{"formula": "Ti3CN2", "sg": "Immm", "xc": "r2SCAN", "theoretical electronic band gap [eV]": 0.00}
{"formula": "La2MgNiO6", "sg": "R-3", "xc": "r2SCAN", "theoretical electronic band gap [eV]": 1.66}
{"formula": "MgSixGe1−xN2 (x = 0.375)", "sg": "Pna21", "case": "random solid solution", "xc": "HSE06", "theoretical electronic band gap [eV]": 4.75}
{"formula": "NixCa1−xNb2O6 (x = 0.75)", "sg": "Pbcn", "case": "random solid solution", "xc": "HSE06", "theoretical electronic band gap [eV]": 4.36}
{"formula": "Cu1.917Ag1.083AsS4", "sg": "Pmn21", "case": "random solid solution", "xc": "HSE06", "theoretical electronic band gap [eV]": 1.04}
{"formula": "ZnGaRhO4", "sg": "Fd-3m", "case": "random solid solution", "xc": "HSE06", "theoretical electronic band gap [eV]": 3.45}
{"formula": "Nb7Mo", "sg": "P4/mmm", "xc": "r2SCAN", "theoretical electronic band gap [eV]": 0.00}
{"formula": "Ti5Al2C3", "sg": "R-3m", "xc": "r2SCAN", "theoretical electronic band gap [eV]": 0.00}
{"formula": "YxCa1−xTiO3 (x = 0.25)", "sg": "Pnma", "case": "random solid solution", "xc": "HSE06", "theoretical electronic band gap [eV]": 0.64}
{"formula": "ZnGeAsP", "sg": "I-42d", "case": "random alloy", "xc": "HSE06", "theoretical electronic band gap [eV]": 1.64}
{"formula": "Ba0.5Sr0.5MoO4", "sg": "I41/a", "case": "random alloy", "xc": "HSE06", "theoretical electronic band gap [eV]": 5.41, "lab value": "Ba0.5Sr0.5MoO4 (alloy, I41/a): band gap 4.71 eV (nanostructure, UV-visible absorption)"}
{"formula": "ZnxMg1−xGeP2 (x = 0.5)", "sg": "I-42d", "case": "random solid solution", "xc": "HSE06", "theoretical electronic band gap [eV]": 2.05}
{"formula": "SrZrxHf1−xO3 (x = 0.125)", "sg": "Pnma", "case": "random solid solution", "xc": "HSE06", "theoretical electronic band gap [eV]": 5.87}
{"formula": "SrNi", "sg": "R-3m", "xc": "r2SCAN+rVV10", "theoretical electronic band gap [eV]": 0.00}
{"formula": "MgxCu1−xWO4 (x = 0.5)", "sg": "P2/c", "case": "random solid solution", "xc": "HSE06", "theoretical electronic band gap [eV]": 3.22}
{"formula": "PbSe1−xPox (x = 0.514)", "sg": "Fm-3m", "case": "random solid solution", "xc": "HSE06", "theoretical electronic band gap [eV]": 0.76}